DFT results

DFT-r2SCAN run on B1 NbC finished: mean atomic volume = 11.2 Å^3/atom [expt.: volume = 11.16 Å³/atom (diffraction)]
DFT-HSE06 run on SrPbPBr (space group #25) finished: calculated E_gap = 0.72 eV
MACE-MPA-0 (machine-learned potential) run on intermetallic Au3AgSn4 (space group #51) finished: mean atomic volume = 23.9 Å^3/atom
HSE06@PBE run on InS, sheet finished: calculated E_gap = 2.76 eV